| crystal | symmetry | system | measured | functional | calculated bandgap [eV] |
|---|---|---|---|---|---|
| FeNbTi2V2 | C2/m | (100) biaxial strain, ε = -3% | - | optB86b-vdW | 0.00 |
| β-SiZr | - | under uniaxial strain of +2.4% in the [010] direction | unstrained SiZr (phase not stated): band gap 0 eV (metallic, no gap) | AM05 | 0.00 |
| SrPdBr6 | R-3m | - | - | mBEEF | 0.93 |
| Al2InP3 | P6_322 | (10-10) biaxial strain, ε = -2.4% | - | DFT-PBEsol | 0.00 |
| CuHf4Li | Cmmm | - | - | hybrid DFT (HSE06) | 0.00 |
| AlSbSe3 | C2/m | - | - | HSE06+D3(BJ) | 1.41 |
| BaPb3S6Sr2 | C2/m | - | - | hybrid DFT (HSE06) | 2.48 |
| RbAuS2 | Pmmm | - | - | PBE0 | 2.12 |
| ordered Sn0.5Ge0.5As | Cm | - | - | HSE06+D3(BJ) | 0.71 |
| β-BrHfN | R-3m | - | - | HSE06+D3(BJ) | 2.74 |
| Sb4O7 | P-1 | - | - | DD-r2SCANH | 4.39 |
| SrNiSi3 | Fmm2 | - | - | HSE12s | 0.00 |
| Ca2SbN3 | C2/c | - | - | HSEsol | 2.54 |
| ordered Cd0.25Hg0.25Zn0.5Te | R3m | - | - | B1WC | 1.01 |
| BeS5Zn4 | I-4m2 | (001) biaxial strain, ε = +1.2% | - | HISS | 4.30 |
| V4Mo | R-3m | at 12 GPa | - | BEEF-vdW | 0.00 |
| ordered In0.6Al0.4P0.6As0.4 | Imm2 | - | - | hybrid DFT (HSE06) | 1.80 |
| Ca4Mg2Sb3As | Cm | - | - | hybrid DFT (HSE06) | 1.47 |
| MgY2O4 | Imma | - | - | DD-RSH-CAM | 6.65 |
| AlCuTe2 | R3m | under uniaxial strain of +4.5% in the [1-100] direction | unstrained AlCuTe2 (I-42d): band gap 2.06 eV | DFT (r2SCAN) | 0.00 |
| AgAuCaIn | F-43m | - | - | DFT-PBEsol | 0.00 |
| Ba2BiO6Sc | R-3 | - | - | mBEEF | 2.19 |
| ordered MgS0.2Se0.8 | I4/mmm | (001) biaxial strain, ε = +0.75% | - | hybrid DFT (HSE06) | 2.77 |
| GaIn2N3 | Pm | - | - | LDA (VWN) | 0.00 |
| Ag2CdSSe3Si | Cm | (001) biaxial strain, ε = -1% | - | HSE12 | 1.82 |
| YInF4 | C2/c | on the lattice of ScInF4 | - | DD-RSH-CAM | 4.02 |
| BaS2 | Immm | - | BaS2 (C2/c): optical gap 2.7 eV (give or take 0.1, taken as an indirect gap, at room temperature, from a Tauc plot of transmittance, on a polycrystalline film) | PBE0-1/3 | 3.40 |
| FeNb5 | P4/mmm | (001) biaxial strain, ε = +1.6% | - | HISS | 0.00 |
| ordered Sc0.25Al0.75N | P3m1 | (0001) biaxial strain, ε = -1% | - | WC | 2.87 |
| F3K3O3Te | R3 | - | - | hybrid DFT (HSE06) | 4.73 |
| AlAsIn2P3Sb | Pm | - | - | DFT (LDA) | 0.00 |
| In3SSeTe | P3m1 | - | - | DFT (r2SCAN) | 0.00 |